Calculated properties

At the optB88-vdW level, In₂Ga₄N₄SbAs (No. 5) shows a density of states within about 0.4 eV of the Fermi level of 0.220 states/eV per atom.
At the r2SCAN+rVV10 level, Al₂InP₃ (No. 182) shows a density of states within about 0.4 eV of the Fermi level of 0.277 states/eV per atom.
At the r2SCAN level, AuGeSb (P213) (remark: doubtful) shows a density of states within about 0.4 eV of the Fermi level of 0.336 states/eV per atom.
At the HSE12s level, Zr2TaRu6Al3 (Cmmm) shows a density of states within about 0.4 eV of the Fermi level of 0.279 states/eV per atom.
At the LDA level, ferrous oxide (No. 63) shows a density of states within about 0.4 eV of the Fermi level of 0.827 states/eV per atom and a largest spin moment on one atom of 3.222 μB. Experimentally, FeO (Fm-3m) has an ordered moment of 4.03 μB (for Fe, for the composition Fe₀.₉₉O, at 8 K, by neutron diffraction, on a powder).
According to r2SCAN+rVV10, HgSb₂ (No. 164) has a density of states within about 0.4 eV of the Fermi level of 0.308 states/eV per atom.
According to r2SCAN, Sr₃AlO (No. 221) has a density of states within about 0.4 eV of the Fermi level of 0.658 states/eV per atom.
At the HSE06 level, Rh₃Cu₆InSn₂ (No. 12) (+4.5% [010]/[100] shear strain) shows a density of states within about 0.4 eV of the Fermi level of 0.321 states/eV per atom, an energy relative to the unstrained cell of 5.365 meV/atom and a shear stress of 2.623 GPa.
At the r2SCAN level, Ti₃NbAl₂Ru₆ (No. 12) shows a density of states within about 0.4 eV of the Fermi level of 0.344 states/eV per atom, a highest zone-centre vibration of the computed cell of 335.5 cm⁻¹ and an energy of mixing from TiNbRu2 and TiAlRu2 in the P4/mmm structure of -77.33 meV/atom.
At the PBEsol level, antiperovskite Sc3InN (Pm-3m) shows a density of states within about 0.4 eV of the Fermi level of 0.455 states/eV per atom.
At the vdW-DF-C09 level, Ga₂InNSb₂ (No. 8) shows a density of states within about 0.4 eV of the Fermi level of 0.097 states/eV per atom.
According to r2SCAN, LaMn₂Ge₂N (No. 65) (+1% isotropic strain within the (001) plane) has a density of states within about 0.4 eV of the Fermi level of 0.497 states/eV per atom, a highest zone-centre vibration of the computed cell of 391.1 cm⁻¹, a largest spin moment on one atom of 3.179 μB, an energy relative to the unstrained cell of 2.083 meV/atom and a mean in-plane stress, positive in tension of 1.944 GPa.
At the LDA level, CrAu₄ (No. 12) (+1.5% isotropic strain within the (001) plane) shows a density of states within about 0.4 eV of the Fermi level of 0.530 states/eV per atom and a largest spin moment on one atom of 3.388 μB. As measured, unstrained CrAu4 (Au4X structure, I4/m) has an ordered moment of 3.2 μB (for Cr, literature magnetic measurement).
At the OFR2 level, Ca4Cu4SbAs3 (I4mm) (at 20 GPa) shows a density of states within about 0.4 eV of the Fermi level of 0.123 states/eV per atom.
According to rev-vdW-DF2, Fe4AsP (Imma) (remark: not the ground state) has a density of states within about 0.4 eV of the Fermi level of 1.061 states/eV per atom, a spin polarisation near the Fermi level of -42.50 % and a largest spin moment on one atom of 1.774 μB.
At the r2SCAN+SOC level, MoRu₂IrAl₂ (No. 107) shows a density of states within about 0.4 eV of the Fermi level of 0.446 states/eV per atom.